low cristobalite (silica) by PBE -> volume per atom 15 Å3/atom [observed: volume 14.35 Å³/atom (diffraction)]
Sn2PtS4Se2 (P3m1), at a pressure of 1 GPa by optB88-vdW -> volume per atom 22 Å3/atom
Ga2AlP2As (P3m1) by GFN1-xTB (tight binding) -> volume per atom 22 Å3/atom
Ti7C3N4 (I4mm) by PET-OMat-S (machine-learned potential) -> volume per atom 10 Å3/atom
InGa7Se7S (P3m1), -1% uniaxial strain along [11-20] by PBE+D3(BJ) -> volume per atom 25 Å3/atom
Ga4Al4N7As (Pm), uniaxial [100] strain of -1.6% by PET-OMat-S (machine-learned potential) -> volume per atom 12 Å3/atom
Mg10TlPb (C2) by PET-MAD-S 1.6 (machine-learned potential) -> volume per atom 23 Å3/atom
CdBe4S5 (R3m) by PET-OMAD-S (machine-learned potential) -> volume per atom 16 Å3/atom
Mn3FeGe4 (R3), at a pressure of 6 GPa by PBE -> volume per atom 13 Å3/atom
GeHfO4 (P21) by SevenNet-0 (machine-learned potential) -> volume per atom 26 Å3/atom [observed: GeHfO4 (I41/a): volume 10.34 Å³/atom (diffraction)]
AuGaTe2 (R3m) by PBE -> volume per atom 32 Å3/atom
ordered CuGa0.5In0.5Se2 (I-4), -2.4% isotropic strain within the (001) plane by PBEsol -> volume per atom 22 Å3/atom
SnSi7C8 (P3m1) by PET-OMat-S+D3(BJ) (machine-learned potential) -> volume per atom 11 Å3/atom
Ca3SnSe4 (Pmmm) by r2SCAN -> volume per atom 27 Å3/atom
hexagonal tungsten carbide by PBEsol -> volume per atom 10 Å3/atom [observed: volume 10.38 Å³/atom (300 K, diffraction)]
TaCrRu2N4 (P3m1) by SevenNet-l3i5 (machine-learned potential) -> volume per atom 10 Å3/atom
CoGe2TeO6 (Fm-3m) by PBE -> volume per atom 12 Å3/atom
Ga3Al3AsP5 (P1), at a pressure of 1.5 GPa by SevenNet-l3i5 (machine-learned potential) -> volume per atom 21 Å3/atom
cubic diamond (carbon) by PBE -> volume per atom 6 Å3/atom [observed: volume 5.67 Å³/atom (diffraction)]
NdFeNi4 (P-6m2), at a pressure of 4 GPa by SevenNet-l3i5 (machine-learned potential) -> volume per atom 14 Å3/atom
InGa2PAs2 (P3m1) by PBE -> volume per atom 25 Å3/atom
ceria (I41/amd) by LDA -> volume per atom 17 Å3/atom [observed: CeO2 (Fm-3m): volume 13.20 Å³/atom (diffraction)]
Se (C2/m) by LDA -> volume per atom 22 Å3/atom [observed: Se (P21/c): volume 30.28 Å³/atom (diffraction)]
Zr2Nb3N5 (R-3m) by r2SCAN -> volume per atom 11 Å3/atom
Fe5Co4Pd (P4/mmm) by LDA -> volume per atom 11 Å3/atom
Nb2Se5 (I4/mmm), at 2 GPa by GFN1-xTB (tight binding) (remark: doubtful: it relaxed to a cell whose proportions differ from the given one's by over 8%) -> volume per atom 36 Å3/atom
In8MoSSe6 (P3m1) by r2SCAN+rVV10 -> volume per atom 28 Å3/atom
BaSr2Ge3O9 (P4/mmm), +1.5% isotropic strain within the (110) plane by rigid-ion Morse (force field) -> volume per atom 12 Å3/atom
lithium peroxide (P42/mmc) by PBE -> volume per atom 11 Å3/atom [observed: LiO (P63/mmc): volume 8.37 Å³/atom (diffraction)]
Hf2ZrNbSi4 (Pmm2) by PET-OMat-S (machine-learned potential) -> volume per atom 17 Å3/atom
TaCo2 (Fd-3m), -0.5% isotropic strain within the (111) plane by PET-OMat-S (machine-learned potential) -> volume per atom 13 Å3/atom [observed: unstrained TaCo2 (Fd-3m): volume 12.59 Å³/atom (diffraction)]
rutile-type tellurium dioxide by SevenNet-0 (machine-learned potential) -> volume per atom 15 Å3/atom [observed: volume 14.50 Å³/atom (diffraction)]